DFT results

Formula  Symmetry  System  Theory  Result  measured
tetragonal ordered InAs0.8Sb0.2  I-4  -  hybrid DFT (HSE06)  calculated smallest direct gap 0.310 eV; hole mass (harmonic mean over directions) 0.051 m_e  -
Cd4ZnS5  R3m  -  PBEsol0  calculated smallest direct gap 2.758 eV  -
rhombohedral B5P3AsSb  R3m  -  GW (G0W0@r2SCAN)  calculated smallest direct gap 2.324 eV  -
scheelite-type BaMoO4  I41/a  -  DD-r2SCANH  calculated smallest direct gap 7.044 eV  band gap 4.43 eV (Urbach fit of absorption edge)
orthorhombic MoTa2O8  Cmm2  constrained to the V2MoO8 lattice  AM05  calculated smallest direct gap 1.866 eV  -
InGaS2Se  Cmc21  -2.25% uniaxial strain along [010], other dimensions held  DFT (LDA)  calculated smallest direct gap 1.336 eV  -
orthorhombic Si2N2O  Cmc21  -  DFT (LDA)  calculated smallest direct gap 4.945 eV  -
rhombohedral Cu2TeBr6  R-3  +1.2% [1-100] uniaxial strain  M05  calculated smallest direct gap 3.642 eV  -